DFT results

Sc15VReRu8Pt7 (R3m, #160), (11-23) facet; DFT (PBEsol); surface energy per unit area: 2.18 J m⁻²
InOCl (indium oxychloride) (Pmmn, #59), point defect Zn_In; r2SCAN+rVV10, against HSE06's band edges; acceptor ionization energy ΔE_A from the valence band edge: 1.41 eV
RbSc4Zr2B10O2 (P-6m2); DFT (r2SCAN); cell volume per atom: 11.1 Å3/atom
Dy6Ni16Si7 (Fm-3m, #225); DFT (r2SCAN); formation energy per atom: -0.50 eV/atom
GaHf6N3 (P21/m, #11), (100) facet; DFT (r2SCAN); surface energy per unit area: 1.82 J m⁻²
PaNi5 (F-43m, #216); DFT (r2SCAN); majority-minus-minority spin polarisation of the current: -40 %; lowest intraband plasma frequency over all polarization directions: 2.37 eV; intraband plasma frequency maximised over crystal directions: 2.37 eV; ρλ: 17.2 10⁻¹⁶ Ω m²; ρ_0λ along the optimal transport axis: 17.2 10⁻¹⁶ Ω m²; (ρλ)_max (worst axis): 17.2 10⁻¹⁶ Ω m²
Cs4Ni2Te5S (Pm); evGW0; calculated band gap: 1.15 eV
Bi2CoIrSe2 (P21); r2SCAN+rVV10; total magnetic moment per atom: 0.00 μ_B/atom
MgTe (magnesium telluride) (P-3m1, #164); r2SCAN+rVV10; cell volume per atom: 33.1 Å3/atom; vs expt.: MgTe (P63mc): volume 33.00 Å³/atom (diffraction)
SrIn2S4 (Fddd); the study of doping limits (r2SCAN, against HSE06's band edges); VBM-referenced Fermi energy at the hole-doping limit: 0.46 eV
AgHgI2 (P-1, #2), (001) facet; r2SCAN+rVV10; surface energy per unit area: 0.23 J m⁻²
Sc3Hf2N5 (I4/mmm, #139); DFT (r2SCAN); crystal density: 8.18 g/cc; decomposition energy (negative if stable): 5 meV per atom; cohesive energy of the solid: 7.01 eV/atom; density of states at the Fermi level: 0.18 per eV per atom
Y3SbO7 (Cmcm, #63); hybrid DFT (HSE06); calculated lowest direct bandgap: 5.13 eV; calculated band-gap energy (incl. SOC): 4.86 eV
Ca3CdO4 (I4/mmm, #139); the study of doping limits (r2SCAN, against HSE06's band edges); VBM-referenced Fermi energy at the hole-doping limit: -0.18 eV; upper limit of the Fermi level under n-type doping, measured down from the CBM: 0.24 eV
SmTiO3 (Pnma); DFT (r2SCAN); rigidity modulus: 78 GPa; Young's modulus E: 207 GPa
Ba2SiS4 (Pnma); hybrid DFT (HSE06); calculated band gap: 4.10 eV